Formula & Symmetry & Method & Result & observed \\
\hline
CsBa2Bi2O7 & I4mm, no. 107 & r2SCAN & cell volume per atom 17.6 Å³ per atom & - \\
HfZrN & Cmmm, no. 65 & r2SCAN & cell volume per atom 15.8 Å³ per atom & - \\
α-Ta3P & - & r2SCAN & cell volume per atom 16.2 Å³ per atom & volume 16.15 Å³/atom (diffraction) \\
PbTiO4 & I4_1md, no. 109 & r2SCAN & enthalpy of formation -2.07 eV per atom & - \\
Ca3GaAs3 & Pnma, no. 62 & r2SCANh & computed minimum vertical gap between the valence and conduction bands 1.18 eV; bandgap calculated with spin–orbit coupling (SOC) 1.12 eV; density 4.01 g/cc; E_hull (compound itself excluded from the hull) -37 meV per atom & density 4.02 g/cm³ (orthorhombic, calculated from X-ray cell) \\
BaZr2O5 & Pnma & r2SCANh & static εr 15.9 & - \\
Ag2HgSiTe3Se & Cm, no. 8 & HSE06 & computed band gap Eg 0.93 eV & - \\
Sc4Zn & I4/mmm, no. 139 & PBEsol & K0 60 GPa & - \\